Simulation summary

altaite (PbTe) by PBEsol -> calculated bandgap 0.65 eV [expt.: band gap = 0.29 eV (bulk)]
FePdNi3 (space group P-1) by r2SCAN-L -> calculated bandgap 0.00 eV
BaMgSi (space group #62), (010)-oriented surface, 9.5 Å film by rMS-RPBEl -> calculated bandgap 0.46 eV
Mg5VO6 (space group #12) by LDA+U -> calculated bandgap 1.95 eV
PbSnTe2, (11-20)-oriented slab, about 9 Å thick ({110} on the underlying cubic axes), with S for the outermost Te by N12 -> calculated bandgap 0.83 eV
Ta4RhGa (space group #97) by r2SCAN+rVV10 -> calculated bandgap 0.00 eV
RbInSe2 (space group #12) by HSE06 -> calculated bandgap 1.90 eV
TiNi2Al5 (space group #139), (100)-oriented surface, 5.9 Å film by HSE12s -> calculated bandgap 0.00 eV
Ba2CN2I2 (space group C2/m), (010) surface, 7.1 Å film by HSE06 -> calculated bandgap 4.05 eV
ordered Zr0.75Ti0.25Se0.5Te1.5 (space group #10) by HSE06+D3(BJ) -> calculated bandgap 0.00 eV
α-Li2O, (110)-oriented surface, 4.9 Å film by GW (G₀W₀@PBE) (remark: doubtful) -> calculated bandgap 5.67 eV [expt.: bulk Li2O (Fm-3m): optical gap = 6.6 eV (optical absorption)]
tetragonal rutile SnO2 by revTPSS -> calculated bandgap 1.26 eV [expt.: band gap = 3.6 eV (300 K, optical)]
ordered Hf0.5Ti1.5CN (space group #99), (110)-oriented surface, 10.9 Å film by HSE06 -> calculated bandgap 0.00 eV
BaAuGa (space group P213), (001) surface, 13.8 Å film by HISS -> calculated bandgap 0.00 eV
ZrTaSi, (001)-oriented slab, about 7 Å thick (on the ordered crystal's own axes), with Ti for the outermost Zr by HSE06 -> calculated bandgap 0.00 eV
PtV2S6 (space group #12), 2D form, 1 layer by HSE06+D3(BJ) -> calculated bandgap 0.00 eV
HfZr2Ti2N5 (space group Immm) by OFR2 -> calculated bandgap 0.00 eV
YTi2Rh3 (space group #123), (101)-oriented surface, 8.8 Å film by HSE06 -> calculated bandgap 0.00 eV
ordered Nb2Mn3Si0.5Ge0.5 (space group #164) by r2SCAN -> calculated bandgap 0.00 eV
Mg4La2PtCu (space group Amm2), (010) surface, 4.3 Å film by r2SCAN -> calculated bandgap 0.00 eV
Pd3Cu2 (space group P4/mmm), (110) surface, 7.7 Å film by HSEsol -> calculated bandgap 0.00 eV
Y4CuIn (space group P21/m) by LDA -> calculated bandgap 0.00 eV
WIr2Co (space group #40) by AM05 -> calculated bandgap 0.00 eV
Mg3N2 (space group R-3c), (11-20) surface, 8.1 Å film by sX-LDA -> calculated bandgap 0.89 eV [expt.: bulk Mg3N2 (Ia-3): band gap = 2.8 eV]
CsAuC2 (space group #123), (110)-oriented surface, 10.0 Å film by HSE06 -> calculated bandgap 2.76 eV
MoCo3Al2 (space group #123), (110)-oriented surface, 7.7 Å film by r2SCAN-L -> calculated bandgap 0.00 eV
Li3NbO4 (space group #31), (110)-oriented surface, 8.5 Å film by LDA -> calculated bandgap 5.33 eV
ordered In0.5Ga0.5S0.5Se0.5 (space group #156), 2D form, 2 layers by HISS -> calculated bandgap 2.38 eV
BiAsSe3 (space group #160) by r2SCAN -> calculated bandgap 0.58 eV
Sr2CaBN3 (space group P4/mmm), (110) surface, 7.8 Å film by HISS -> calculated bandgap 2.06 eV
V3B4 (space group Immm), (010) surface, 4.5 Å film by HISS -> calculated bandgap 0.00 eV
NbW2Si6 (space group #139) by PBEsol -> calculated bandgap 0.00 eV